When L12 Pt3Fe (space group Pm-3m) is calculated with SevenNet-l3i5 (machine-learned potential) (remark: not the ground state), the volume per atom is 14.8 A^3/atom. Experimentally, it has a volume of 14.42 Å³/atom (diffraction).
When RbBi (space group P4/mmm) is calculated with PET-OMat-S (machine-learned potential), the volume per atom is 37.9 A^3/atom.
When lithium nitrate (LiNO3) (space group R-3c) (+2.25% uniaxial strain along [11-20]) is calculated with GW (G0W0 from PBE), the calculated band gap is 6.69 eV.
When tetragonal germanium dioxide (+1% biaxial strain in the (001) plane, other dimensions held) is calculated with HSE06@PBE, the calculated Eg^dir is 3.200 eV. As measured, unstrained GeO2 (rutile, P42/mnm) has a band gap of 4.68 eV.